First-principles data

indium(III) nitride (InN) [F-43m], ε_biax = -4.5% in the (001) plane, all other strains zero / PET-OMAD-S+D3(BJ) (machine-learned potential) (remark: without LO-TO splitting) / highest optical phonon frequency at Γ 564 cm-1; vs experiment: InN (F-43m): highest zone-centre phonon = 457 cm⁻¹ (film, Raman scattering)
TiSiO4 [Cmmm], +0.8% uniaxial strain along [100] / PBE (remark: without LO-TO splitting) / highest optical phonon frequency at Γ 822 cm-1
Mg2CdZnS4 [Cm] / PET-MAD-S 1.6 (machine-learned potential) (remark: without LO-TO splitting) / highest optical phonon frequency at Γ 357 cm-1
δ-niobium mononitride / SevenNet-l3i5 (machine-learned potential) (remark: without LO-TO splitting) / highest optical phonon frequency at Γ 372 cm-1
Bi2Mn3Cr3 [P-6m2] / MACE-MPA-0 (machine-learned potential) (remark: without LO-TO splitting) / highest optical phonon frequency at Γ 195 cm-1
matlockite-type BaFCl [P4/nmm], on the lattice of BaFBr / optB88-vdW (remark: without LO-TO splitting) / highest optical phonon frequency at Γ 264 cm-1
InGaSSe, sheet / PET-OMat-S (machine-learned potential) (remark: without LO-TO splitting) / highest optical phonon frequency at Γ 288 cm-1
W2GeSi3 [Cmmm], under uniaxial strain of -2% in the [100] direction / PBEsol (remark: without LO-TO splitting) / highest optical phonon frequency at Γ 442 cm-1
stannite Cu2CdSiTe4 [I-42m] / PBEsol (remark: without LO-TO splitting) / highest optical phonon frequency at Γ 352 cm-1
Ge2Bi2Te5 [Cm] / PET-OMAD-S (machine-learned potential) (remark: without LO-TO splitting) / highest optical phonon frequency at Γ 160 cm-1
germanium monoselenide (GeSe), ultrathin sheet, in-plane strain: +1%, biaxial / PBE (remark: without LO-TO splitting) / highest optical phonon frequency at Γ 232 cm-1
AlVCSi [R3m] / PET-OMat-S (machine-learned potential) (remark: without LO-TO splitting) / highest optical phonon frequency at Γ 657 cm-1
open-framework Si (Si24) [Cmcm] / SCC-DFTB (tight binding) (remark: without LO-TO splitting) / highest optical phonon frequency at Γ 523 cm-1; vs experiment: Si (diamond cubic, Fd-3m): highest zone-centre phonon = 520 cm⁻¹ (single crystal, micro-Raman)
anatase titania [I41/amd] / r2SCAN (remark: without LO-TO splitting) / highest optical phonon frequency at Γ 630 cm-1; vs experiment: highest zone-centre phonon = 639 cm⁻¹ (anatase, powder, Raman)
Cu4ICl3 [P-43m], (111) biaxial strain, ε = -3% / MACE-MPA-0 (machine-learned potential) (remark: without LO-TO splitting) / highest optical phonon frequency at Γ 209 cm-1
Cd2SeTe [P3m1], ε_biax = +3% in the (0001) plane, all other strains zero / bond-order (force field) (remark: without LO-TO splitting) / highest optical phonon frequency at Γ 200 cm-1